First-principles data

At the DFT (r2SCAN) level, Ta55Sb8Se10 in #139 shows an atomic volume of 19.6 Å³ per atom. At the r2SCAN+U level, Bi4W2TeO15 in #1 shows an atomic volume of 13.3 Å³ per atom. At the hybrid DFT (HSE06) level, CaMgAl4O8 in P21/m shows an atomic volume of 8.9 Å³ per atom. According to r2SCAN+D4, CuGa2O3(OH) in P1 has an atomic volume of 11.7 Å³ per atom. At the r2SCAN+rVV10 level, In4Ga3O9(AsO4) in #146 shows an atomic volume of 13.3 Å³ per atom. At the DFT-PBEsol level, Ti4MoB2HSe in #140 shows an atomic volume of 11.5 Å³ per atom. According to DFT (r2SCAN), Ti2CO in #227 has an atomic volume of 10.0 Å³ per atom. At the r2SCAN+rVV10 level, half-Heusler ZrIrSb shows an atomic volume of 21.0 Å³ per atom. At the rev-vdW-DF2 level, Rb2Na4Ba6Sr3Te12 in P-3m1 shows an atomic volume of 39.4 Å³ per atom. At the DFT (r2SCAN) level, TaW in #65 shows an atomic volume of 16.8 Å³ per atom. At the DFT-PBEsol level, PtInSi4P3 in P1 shows an atomic volume of 18.3 Å³ per atom. According to DFT (r2SCAN), Al in #164 (spin-unpolarized) has an atomic volume of 18.9 Å³ per atom. In the lab, Al (Fm-3m) shows a volume of 16.41 Å³/atom (diffraction).